Computed values

Formula & Symmetry & Case & measured & Theory & Result \\
\hline
CrNbO₄ & #109 & - & - & a learned potential, harmonic, on a structure that the potential relaxed and DFT didn't & MLIP-predicted lowest ω_opt(Γ) (< 0 if imaginary) 104 cm⁻¹; ML-potential frequency of the top Gamma-point phonon excluding the LO shift 847 cm⁻¹; lowest cell-doubling zone-boundary phonon frequency (MLIP, imaginary modes shown as negative) 53 cm⁻¹; largest imaginary phonon frequency from a machine-learning potential (given as negative, 0 if none) 0 cm⁻¹; maximum phonon frequency (machine-learning potential) 847 cm⁻¹; ⟨ωph⟩ (ML potential) 400 cm⁻¹ \\
PbLa2Te4 & I-42d & - & - & optB86b-vdW & volume 32.4 Å³/atom \\
Cu₂GaO₄ & #166 & - & - & r2SCAN meta-GGA & B0 191 GPa \\
N₆Si₂Ti₃ & #164 & - & - & r2SCAN meta-GGA & CIELAB L* 39; a* (+ red, − green) 21; b* (yellowness/blueness) -19; lowest plasma energy Ep over electric-field directions 0.12 eV; ratio of the two largest principal plasma energies (smaller/larger) 1; T_vis (daylight, 10 nm thick film) 86 % \\
Al₃GaZn₃ & #148 & spin-orbit: if heavy & - & r²SCAN with the coupling to phonons & Sommerfeld coefficient γ (r2SCAN, SOC-corrected where applicable) 8.50 mJ/(mol K²) \\
PtS₃Si & #12 & - & - & r²SCAN+rVV10 & net spin moment 0.00 Bohr magnetons per atom \\
GaLiS₂ & #122 & (110)-oriented surface & - & r²SCAN+rVV10 & IP 6.56 eV \\
O₄SeZr & #11 & - & - & r²SCAN+D4 & volume 14.3 Å³/atom \\
LiO₂Ta & #194 & temperature: 300 & - & r2SCAN meta-GGA & max. principal κL (300 K, BTE, r2SCAN) 35.94 W/mK; direction-averaged phonon thermal conductivity of the isotopically pure crystal at 300 K from the Boltzmann transport equation with r2SCAN 26.78 W/mK; four-phonon contribution to the total scattering rate of heat-carrying phonons at 300 K (BTE, r2SCAN) 8.0 %; phonon mean free path at 50% cumulative lattice thermal conductivity at 300 K (BTE, r2SCAN) 41.5 nm; lattice thermal conductivity along the a axis at 300 K from the Boltzmann transport equation with r2SCAN 35.94 W/mK; component of the lattice thermal conductivity tensor along b at 300 K (DFT-r2SCAN, BTE) 35.94 W/mK \\
Au₄SrZn & #187 & (10-10)-oriented surface & - & r2SCAN meta-GGA & surface energy 0.78 J/m^2 \\
Li₆S₂Te & #164 & - & - & QSGW & calculated energy gap 4.10 eV \\
NbTa₃ & #223 & (210)-oriented surface & - & r2SCAN meta-GGA & surface energy 2.43 J/m^2 \\
Ca2TaNbO4F2 & Pm & - & - & HSE06 hybrid DFT & calculated energy gap 2.16 eV \\
Ag2Au2SiSe4 & C2 & temperature: 300 & - & Boltzmann equation in r²SCAN+rVV10 & mean fractional phonon linewidth at T = 300 K from r²SCAN Boltzmann transport calculations 11.63 % \\
matlockite-type BrFPb & - & - & - & r²SCAN, of the electrons alone, at long wavelengths & Δn 0.219; refr. index 2.192 \\
AlGaMgO₄ & #74 & (130)-oriented surface & - & r2SCAN meta-GGA & surface energy 1.62 J/m^2 \\
L12 In₃Sc & - & - & volume 22.18 Å³/atom (diffraction) & r2SCAN meta-GGA & volume 22.6 Å³/atom \\
BiGaMnO₅ & #55 & - & - & r²SCAN+U & calculated smallest direct gap 1.52 eV \\
Bi₂SSe₂ & #164 & - & - & r2SCAN meta-GGA & formation energy per atom -0.43 eV atom⁻¹ \\
AlC₂Ta & #122 & - & - & r2SCAN meta-GGA & volume 13.2 Å³/atom \\
DyGaSn & #194 & - & - & r2SCAN meta-GGA & crystallographic density Dx 8.11 g/cm³; energy relative to competing phases 163 meV per atom; Fermi-level density of states 0.34 per eV per atom \\
AgO₃Ta & #167 & - & AgO3Ta (R3c): volume 12.10 Å³/atom (diffraction) & HSEsol & volume 11.8 Å³/atom \\
Pb2WO5 & C2/m & temperature: 900, bands: hse06, carriers: electrons, doping: 19 & - & perturbation theory (r²SCAN+U) & ε∞ (AMSET input) 4.2 \\
CdSe₂Zn & #115 & temperature: 300, grain: 50 & - & Boltzmann equation in PET-MAD, on a structure that the potential relaxed and DFT didn't & direction-averaged lattice thermal conductivity at 300 K from the phonon BTE with a machine-learning interatomic potential 7.67 W/mK; κph at 300 K along the most thermally conductive direction, from the BTE using a machine learning potential (MLP) 8.02 W/mK; smallest eigenvalue of κ_lat (ML potential, phonon BTE, T = 300 K) 6.96 W/mK; ratio of maximum to minimum directional lattice thermal conductivity at 300 K from the Boltzmann transport equation with a machine learning interatomic potential 1.15; mean phonon thermal conductivity κph at 300 K for isotopically pure material (Boltzmann transport, machine-learned force field) 7.84 W/mK; average fractional linewidth Γ/ω at T = 300 K from the phonon BTE with an ML potential 1.72 % \\